Computed values

r2SCAN meta-GGA predicts that alpha-titanium (space group P6₃/mmc) has a lowest zone-center optical phonon frequency (negative if imaginary) of 149.4 cm^-1. MEAM (force field) predicts that MnFe₂Ni₃ (space group P4/mmm) (biaxially strained by +1.6% in the (001) plane, cell otherwise fixed) has a strain energy E_s of 6.972 meV per atom and an average in-plane stress (tensile positive) of 5.794 GPa. SevenNet-0+D3(BJ) (machine-learned potential) predicts that Na₂Nb₄O₁₁ (space group C2/m) has a lowest zone-center optical phonon frequency (negative if imaginary) of 72.65 cm^-1. PBE+D3(BJ) gives PtSSe (space group P3m1) (ordered, space group P3m1, 38% unlike pairs) a D_calc of 9.187 g/cm3, a mean NN distance of 2.450 Å, a unit-cell parameter a of 3.676 Å and a c lattice constant of 18.91 Å. r2SCAN meta-GGA gives Ti₂AgCu (space group P4mm) (-0.75% (001) biaxial strain) a volume per atom of 15 Å3/atom. Measurements on Li2HN (cubic) find a formation enthalpy of -221 kJ/mol (298 K). r2SCAN+rVV10 predicts that Li₂HN (space group R3m) (remark: doubtful: it includes the strain energy of another functional's geometry) has a formation energy from the elements of -0.5 eV per atom. PBE+D3(BJ) gives Ti4S7Te (space group Pm) a unit-cell parameter a of 5.810 Å, a unit-cell parameter b of 3.293 Å, a c lattice constant of 12.14 Å, a D_calc of 3.884 g/cm3, a mean NN distance of 2.424 Å and a lattice angle β of the conventional cell of 90.36 deg. PBE0 predicts that SiGe₅P₈ (space group Pm) has a computed band-gap energy of 1.1 eV. DFT (PBEsol) predicts that TaNF (space group Cmmm) has a DOS near E_F (about ±0.2 eV) of 0.431 states/eV per atom. Experiment gives Mg3Bi2 (P-3m1) a shear modulus of 13.4 GPa (resonant ultrasound spectroscopy) and a Young's modulus of 36 GPa (by resonant ultrasound spectroscopy). PET-OMat-S (machine-learned potential) predicts that alpha-Mg3Bi2 (space group P-3m1) has an isotropic shear modulus μ (Hill approximation) of 12.38 GPa, a polycrystalline Young's modulus (Hill) of 33.56 GPa, a c11 of 56.03 GPa, a c12 of 37.70 GPa, a c13 of 23.96 GPa and a c33 of 64.33 GPa. DFT (PBE) predicts that Au₅Sn (space group R32) (uniaxial [112̄0] strain of +2%) has an average lateral strain of -0.804 %. DFT (PBE) predicts that HfGe₂TaO₈ (space group C222) has a formation energy from the elements of -2.3 eV per atom. PBE+D3(BJ) gives TaPBr (space group P6̄m2) a formation energy from the elements of -0.3 eV per atom. In experiments on unstrained RbLaTa2O7 (P4/mmm), the band gap is 3.88 eV (powder, diffuse reflectance). HSE06@PBE predicts that RbLaTa2O7 (space group P4/mmm) (+3% biaxial strain in the (110) plane) has a computed band-gap energy of 4.0 eV. GFN1-xTB (tight binding) predicts that WMoSSe₃ (space group P3m1) (-1% (0001) biaxial strain) has a strain energy E_s of 2.144 meV per atom and an average in-plane stress (tensile positive) of -1.893 GPa. Measurements on BaPbSi2O6 (Cmcm) find a volume of 15.51 Å³/atom (296 K, diffraction). DFT (PBE) gives BaPbSi₂O₆ (space group Amm2) (remark: doubtful: it relaxed to a cell whose proportions differ from the given one's by over 8%) a volume per atom of 15 Å3/atom. DFT (PBEsol) predicts that Cu4In3AlO8 (space group C2/m) (-0.75% biaxial strain in the (001) plane) (remark: doubtful) has a harmonic mean of the directional hole effective masses of 3.522 m_0. DFT (PBE) predicts that LuIn₂GaO₆ (space group R3) has a D_calc of 7.567 g/cm3, a mean NN distance of 2.079 Å, a unit-cell parameter a of 5.454 Å, a c lattice constant of 14.57 Å and a ⟨d_NN⟩ (Lu site, 6-fold coordination) of 2.226 Å. r2SCAN meta-GGA predicts that W₃MoS₇Se (space group P3m1) (under uniaxial strain of -1.5% in the [11̄00] direction, other dimensions fixed) (remark: doubtful) has an electron effective mass m* of 0.55 m_0. DFT (PBEsol) gives Ni₈GeSi₇ (space group Pm) (uniaxial [001] strain of +3.6%) (remark: doubtful: it includes the strain energy of another functional's geometry) a strain energy E_s of 10.26 meV per atom. PET-OMat-S (machine-learned potential) gives Ag₃CuCo₂Sn₂ (space group Amm2) (remark: without LO-TO splitting) a highest optical phonon frequency at Γ of 190 cm^-1. DFT (PBE) predicts that HgZn3Te4 (space group P3m1) has a unit-cell parameter a of 4.439 Å, a c lattice constant of 14.66 Å, a D_calc of 6.021 g/cm3 and a mean NN distance of 2.702 Å. DFT (PBEsol) gives Mn2Fe2N (space group Cmmm) (-1.5% uniaxial strain along [001]) a volume per atom of 10 Å3/atom. GFN1-xTB (tight binding) predicts that In₃AlN₄ (space group Pc) (+1% (001) biaxial strain) has a strain energy E_s of 1.402 meV per atom and an average in-plane stress (tensile positive) of 1.377 GPa.